Simulation summary

MgGeO2 (Cmc21)
functional: rev-vdW-DF2
unit-cell edge length a: 4.291 Å
lattice parameter b: 4.511 Å
unit-cell parameter c: 9.954 Å
D_calc: 4.444 g/cm³
mean nearest-neighbor separation: 1.943 Å
shortest center-to-vertex distance in the Ge coordination polyhedron: 1.906 Å

orthorhombic PtSn4 (No. 68)
functional: LDA
unit-cell edge length a: 6.377 Å
lattice parameter b: 11.29 Å
unit-cell parameter c: 6.371 Å
D_calc: 9.703 g/cm³
mean nearest-neighbor separation: 2.772 Å
shortest center-to-vertex distance in the Pt coordination polyhedron: 2.772 Å
measured: a = 6.419 Å (298 K, Bond X-ray diffractometry, on the paper's own axes)